formula	space group	case	lab value	method	remark	result
hübnerite (manganese tungsten oxide)	-	-	bulk modulus 131 GPa (single crystal, high-pressure single-crystal diffraction of Macavei and Schulz)	PBE+U	-	K_0 122 GPa
ScF3	Pm-3m	-	-	r2SCAN+D4	-	elastic stiffness constant C33 262 GPa; elastic stiffness constant C44 18.7 GPa; elastic stiffness constant C66 18.7 GPa
Sc-Ni compound ScNi2	Fd-3m	-	formation enthalpy -129 kJ/mol (powder, direct synthesis calorimetry)	r2SCAN0	-	formation enthalpy -0.32 eV atom⁻¹
Ba2B10O17	P-1	-	-	DFT-PBEsol	it relaxed far from the starting structure	lattice constant a 6.731 angstrom; unit-cell parameter b 9.938 angstrom; c lattice constant 10.160 angstrom; lattice angle α 75.55 °; interaxial angle β 82.57 °; γ 72.65 °
clinopyroxene calcium magnesium disilicate	-	-	static permittivity 10 (diopside)	HSE06+D3	-	ε_s 7.8
Ba2Cu3O4Cl2	I4/mmm	-	-	DFT-PBEsol	-	longitudinal velocity of sound 4.25 km/s; transverse sound velocity 2.21 km/s; Debye temperature T_D 258 K
LuNi2B2C	I4/mmm	-	-	DFT-PBE	-	K_0 191 GPa
α-caesium chloride	-	-	band gap 8.2 eV	HSEsol	-	computed electronic band gap 6.53 eV
Pb3Bi(PO4)3	Cc	at the r²SCAN equilibrium geometry	-	G₀W₀@PBE	-	computed electronic band gap 5.75 eV
K3GdF6	P21/c	-	-	DFT-PBE	-	formation enthalpy -3.29 eV atom⁻¹
cubic barium yttrium tantalate	-	-	-	BLYP	-	formation enthalpy -3.31 eV atom⁻¹
wolfram (W)	Im-3m	-	C44 151.4 GPa (single crystal)	LAK	-	elastic stiffness constant C33 536 GPa; elastic stiffness constant C44 154 GPa; elastic stiffness constant C66 154 GPa
neodymium ditelluride (NdTe2)	P4/nmm	-	-	r2SCAN+D3	-	formation enthalpy -1.50 eV atom⁻¹
AlB2-type CrB2	P6/mmm	-	formation enthalpy -31 kcal/mol, or -0.448 eV/atom (C32, hexagonal)	PET-OMat (a learned potential that was trained on PBE), at its own relaxed structure and not DFT's	-	formation enthalpy -0.34 eV atom⁻¹
ZrSi2	Cmcm	-	Young's modulus 268 GPa (293 K), Poisson's ratio 0.22	rVV10	-	shear modulus (isotropic average) 91.5 GPa; isotropic modulus of elasticity E 219 GPa; isotropic transverse contraction ratio 0.197; elastic stiffness constant C11 224 GPa; elastic stiffness constant C12 72.4 GPa; elastic stiffness constant C13 81.1 GPa
lanthanum hexaboride (LaB6)	Pm-3m	-	volume 10.26 Å³/atom (diffraction)	revTPSS	-	average volume per atom 10.1 Å^3/atom